According to r²SCAN+rVV10, CoPdSb4 (space group P21/c) has a volume of 21 Å^3/atom.
According to DFT-r2SCAN, NO2Ti6 (space group P-31m) has an E_form of -1.8 eV/atom.
According to DFT-HSE06, substitutional calcium on the niobium site in Al2CNb3 (space group P4132) (1-in-12 replacement) has a calculated HOMO-LUMO gap of 0.000 eV.
According to DFT-PBEsol, a (0001)-oriented surface of Mo4Ta3 (space group R-3m) (slab thickness = 13.0 Å) has a D(E) averaged from about 0.2 eV below to about 0.2 eV above E_F of 0.755 states/eV per atom.
At the DFT-HSE06 level, a (001)-oriented surface of BaLa2O6Sn (space group P21/c) (slab thickness = 17.4 Å) shows a calculated energy band gap of 3.8 eV.
At the r²SCAN+D3(BJ) level, substitutional selenium on the iodine site (site 2 of 4) in CdI3 (space group C2) (1-in-36 replacement) shows a calculated widest DOS gap near the Fermi level E_F of 0.998 eV and a calculated HOMO-LUMO gap of 0.650 eV.
According to DFT-r2SCAN, CdHg2Se4Sn (space group I-42m) (remark: doubtful: the gap is so narrow that the bands may be inverted) has a m_h* (harmonic average over directions) of 0.680 m0.
According to HISS, a neutral zirconium-on-copper antisite defect in AlCuNiZr (space group P-3m1) (32 atoms/cell) has a D(E) averaged from about 0.4 eV below to about 0.4 eV above E_F of 0.382 states/eV per atom.
According to GAM, substitutional iridium on the nickel site in rhombohedral CNi3 (1-in-24 replacement) has a D(E) averaged from about 0.4 eV below to about 0.4 eV above E_F of 0.605 states/eV per atom.
According to optB88-vdW, a neutral vacant nitrogen site (site 3 of 3) in CHf3N2 (space group P4/mmm) (48 atoms/cell) has a D(E) averaged from about 0.4 eV below to about 0.4 eV above E_F of 0.242 states/eV per atom.
According to rev-vdW-DF2, a sheet of TeP2O6F2 (space group P-3) (2 layers) has a calculated E_g^dir of 3.923 eV.
At the HISS level, the (010) surface of Mg5Rh6Sn (space group Cmmm) (19.7 Å film) shows a calculated energy band gap of 0.0 eV.
At the DFT-PBEsol level, a (100)-oriented surface of LaRhSn2 (space group Cmcm) (slab thickness = 9.0 Å) shows a calculated energy band gap of 0.0 eV.
According to DFT-r2SCAN, neutral hydrogen at an interstitial site in CdS (space group R3m) (24-atom supercell, S-rich conditions) has an energy of formation of 2.1 eV.
According to mBEEF, a (110)-oriented surface of MoNb4 (space group I4/m) (slab thickness = 5.1 Å) has a D(E) averaged from about 0.2 eV below to about 0.2 eV above E_F of 1.210 states/eV per atom.
According to DFT-r2SCAN, a (100)-oriented surface of F6FeMgSn (space group C2) (slab thickness = 10.5 Å) has a largest atomic spin magnetic moment of 3.509 μ_B.
At the DFT-r2SCAN level, a neutral vacant magnesium site in MgNiPdSc (space group F-43m) (32 atoms/cell) shows a D(E) averaged from about 0.4 eV below to about 0.4 eV above E_F of 0.591 states/eV per atom.
At the DFT-HSE06 level, C substituting for S (6-fold site) in Nb3S4 (space group P63/m) (1 in 16) shows a D(E) averaged from about 0.4 eV below to about 0.4 eV above E_F of 0.310 states/eV per atom.
According to DFT-r2SCAN, Cu4Hf2Si4Ti (space group C2/m) has an a-axis length of 7.369 Å, a unit-cell edge length b of 12.85 Å and a unit-cell edge length c of 3.892 Å.
According to DFT-r2SCAN, a (110)-oriented surface of F3Ir2O2 (space group C2/c) (slab thickness = 8.7 Å) has a mean distance to the closest neighbouring atom of 1.948 Å, a slab thickness between the outermost nuclei of 8.009 Å and a shortest interatomic distance of 1.794 Å.
According to DFT-PBEsol, Cs4O4Ru (space group I4/m) (remark: not the ground state) has a largest atomic spin magnetic moment of 1.048 μ_B.
According to DFT-PBEsol, a neutral In-on-V antisite in InVO4 (space group Pnc2) (24-atom cell) has an average displacement of first-nearest-neighbor atoms away from the defect site of 0.264 Å and a maximum host-atom displacement of 0.296 Å.
At the SG4 level, a (10-10)-oriented surface of Au5Sc (space group P-62m) (slab thickness = 8.6 Å) shows a D(E) averaged from about 0.2 eV below to about 0.2 eV above E_F of 0.344 states/eV per atom.
At the HSEsol level, a neutral H interstitial in Na2LiIrCl6 (space group R3) (40-atom cell) shows a calculated widest DOS gap near the Fermi level E_F of 1.893 eV, a calculated HOMO-LUMO gap of 1.735 eV, a total spin moment m_s of the cell of 1 μ_B and a largest atomic spin magnetic moment of 0.619 μ_B.
According to DFT-PBEsol, the (010) surface of Ce2Ru2Al (space group Cmce) (9.9 Å film) has a surface formation energy of 1.4 J/m^2.
At the DFT-PBEsol level, the (010) surface of ZnBi2O4 (space group C2/m) (3.4 Å film) shows a calculated energy band gap of 1.9 eV.
At the DFT-HSE06 level, Cl substituting for F (site 2 of 6) in Ag3SbF12 (space group P-1) (1 in 24) shows a calculated widest DOS gap near the Fermi level E_F of 2.095 eV and a calculated HOMO-LUMO gap of 0.214 eV.
According to evGW0@r²SCAN, BN (space group P-6m2) has a calculated energy band gap of 6.5 eV. As measured, it has an optical gap of 6.04 eV (deep-UV cryogenic micro-photoluminescence of the exciton).
At the mBEEF level, Au4Ba2In3Sb (space group C222) shows a D(E) averaged from about 0.4 eV below to about 0.4 eV above E_F of 0.497 states/eV per atom.
At the DFT (LDA) level, Se substituting for P in Ca3BPO3 (space group P63/mmc) (1 in 6) (remark: doubtful: the moment doesn't fit the electron count, so bands are partly filled on this k-mesh) shows a total spin moment m_s of the cell of 0.759 μ_B and a largest atomic spin magnetic moment of 0.027 μ_B.
According to r²SCAN+SOC, Mo5NbW4 (space group P4/mmm) has a D(E) averaged from about 0.2 eV below to about 0.2 eV above E_F of 0.523 states/eV per atom.
At the SevenNet-0 (machine-learned potential) level, substitutional manganese on the germanium site in α-GeSe (space group Pnma) (1-in-16 replacement) (remark: doubtful: it includes the strain energy of another functional's geometry) shows a substitution energy of 0.4 eV.